Compound; Symmetry; System; Theory; Remark; Result; lab value
tetragonal Ta8Pt; I4/mmm, tetragonal; -; DFT (r2SCAN); -; "a 9.678 Å; c-axis lattice parameter 3.383 Å"; -
rhombohedral CaTiSb2; R3m, rhombohedral; -; DFT (r2SCAN); -; "a 4.100 Å; c-axis lattice parameter 22.02 Å; density ρ 5.150 g/cc; mean NN distance 2.903 Å; minimum atomic pair distance r_min 2.803 Å"; -
orthorhombic Sb2SeTe2; Pnma, orthorhombic; Br_{Se}, 1 in 8; DFT (PBEsol); -; "a 9.109 Å; b 6.071 Å; c-axis lattice parameter 11.93 Å; avg. dopant–NN distance (2 neighbors) 2.900 Å; atomic volume change ΔΩ/Ω_0 -0.893 %"; -
Ru3FeGa2; P4/mmm; Ni substituting for Fe, 1 in 4; DFT (PBEsol); -; "a 2.955 Å; c-axis lattice parameter 8.922 Å; avg. dopant–NN distance (8 neighbors) 2.533 Å; atomic volume change ΔΩ/Ω_0 -0.256 %"; -
orthorhombic BaO8Cl2; Fddd, orthorhombic; -; DFT (r2SCAN); -; "a 7.278 Å; b 11.70 Å; c-axis lattice parameter 14.40 Å"; a = 7.286, b = 11.688, c = 14.304 Å (298 K, diffraction, on the paper's own axes)
monoclinic Cu2Te (cuprous telluride); C2/m, monoclinic; -; r²SCAN+D3(BJ); -; "a 7.776 Å; b 3.892 Å; c-axis lattice parameter 7.393 Å"; -
orthorhombic MgZn2O3; Fmmm, orthorhombic; -; DFT (r2SCAN); -; "a 4.255 Å; b 4.257 Å; c-axis lattice parameter 12.74 Å; density ρ 5.845 g/cc; mean NN distance 2.116 Å; avg. distance from Mg to its 6 NNs 2.120 Å"; -
monoclinic PbSn4Se5; C2/m, monoclinic; -; DFT (r2SCAN); -; "a 14.19 Å; b 4.277 Å; c-axis lattice parameter 10.48 Å"; -
tetragonal BaPtIrGe2; I-4m2, tetragonal; -; DFT (PBEsol); -; "a 4.076 Å; c-axis lattice parameter 12.72 Å"; -
hexagonal Ba3ZrRu2O9; P6_3/mmc, hexagonal; Pb_{Ru}, 1 in 4; DFT (r2SCAN); -; "a 5.857 Å; c-axis lattice parameter 14.62 Å; avg. dopant–NN distance (6 neighbors) 2.165 Å; atomic volume change ΔΩ/Ω_0 4.327 %"; -
Hf2ZrInC; P4/mmm; -; DFT (r2SCAN); -; "a 4.492 Å; c-axis lattice parameter 4.584 Å"; -
rhombohedral CdAl2SnO6; R3, rhombohedral; Na_{Cd}, 1 in 7; DFT (r2SCAN); -; "a 5.135 Å; c-axis lattice parameter 13.44 Å; avg. dopant–NN distance (3 neighbors) 2.211 Å; atomic volume change ΔΩ/Ω_0 -0.264 %"; -
tetragonal TiCuAl2; P4/mmm, tetragonal; -; DFT (r2SCAN); -; "a 2.867 Å; c-axis lattice parameter 7.027 Å; density ρ 4.754 g/cc; mean NN distance 2.624 Å; avg. distance from Cu to its 12 NNs 2.663 Å"; -
tetragonal UFeGa5; P4/mmm, tetragonal; -; DFT (PBEsol); -; "a 4.195 Å; c-axis lattice parameter 6.590 Å"; a = 4.261, c = 6.734 Å (HoGa5Co type)
Ca5Ge3O11; P-1; Ga substituting for Ge (site 2 of 3), 1 in 6; hybrid DFT (HSE06); -; "a 7.035 Å; b 7.033 Å; c-axis lattice parameter 11.08 Å; avg. dopant–NN distance (4 neighbors) 1.839 Å; atomic volume change ΔΩ/Ω_0 1.394 %"; -
orthorhombic WSSe; Pnnm, orthorhombic; -; r²SCAN+D3(BJ); -; "a 5.587 Å; b 12.81 Å; c-axis lattice parameter 3.234 Å; density ρ 8.464 g/cc; mean NN distance 2.443 Å; mean spacing of neighbouring layers 6.404 Å"; -
Sc3Fe8Ga; R3m; Pt substituting for Fe (site 2 of 4), 4.17% Pt; DFT (PBEsol); -; "a 4.795 Å; c-axis lattice parameter 23.80 Å; avg. dopant–NN distance (6 neighbors) 2.517 Å; atomic volume change ΔΩ/Ω_0 1.349 %"; -
Heusler-type trimanganese silicide; -; Sb_{Mn} (next to 8 Mn), 1 in 24; DFT (PBEsol); doubtful; "a 5.611 Å; avg. dopant–NN distance (8 neighbors) 2.482 Å; atomic volume change ΔΩ/Ω_0 2.476 %"; -
monoclinic Y3Au2Ge4; C2/m, monoclinic; -; DFT (r2SCAN); -; "a 10.81 Å; b 4.373 Å; c-axis lattice parameter 8.308 Å; density ρ 8.240 g/cc; mean NN distance 2.657 Å; β angle of the conventional unit cell 102.6 °"; -
cubic Mn3Ir; Pm-3m, cubic; -; DFT (PBEsol); -; "a 3.570 Å; density ρ 13.03 g/cc; mean NN distance 2.524 Å; minimum atomic pair distance r_min 2.524 Å"; "a = 3.77 Å; Mn3Ir (L12 (AuCu3 type), Pm-3m): density = 11.07 g/cm³"
trigonal Ti2Ni3Si4; P-3m1, trigonal; -; DFT (r2SCAN); -; "a 3.808 Å; c-axis lattice parameter 10.06 Å; density ρ 5.047 g/cc; mean NN distance 2.318 Å; minimum atomic pair distance r_min 2.275 Å"; -
tetragonal CuO (copper(II) oxide); P4_2/mmc, tetragonal; Ti_{Cu}, 1 in 16; DFT (r2SCAN); -; "a 2.892 Å; c-axis lattice parameter 5.201 Å; avg. dopant–NN distance (4 neighbors) 1.930 Å; atomic volume change ΔΩ/Ω_0 1.354 %"; -
rhombohedral MgNi4O8; R-3m, rhombohedral; Cl_{O} (3-fold site), 1 in 16; DFT (r2SCAN); not the ground state; "a 5.717 Å; c-axis lattice parameter 14.56 Å; avg. dopant–NN distance (3 neighbors) 2.305 Å; atomic volume change ΔΩ/Ω_0 2.177 %"; -
Pb5SnS5Se; P3m1; Bi substituting for Sn, 1 in 4; DFT (r2SCAN); -; "a 4.233 Å; c-axis lattice parameter 20.76 Å; avg. dopant–NN distance (6 neighbors) 2.917 Å; atomic volume change ΔΩ/Ω_0 0.154 %"; -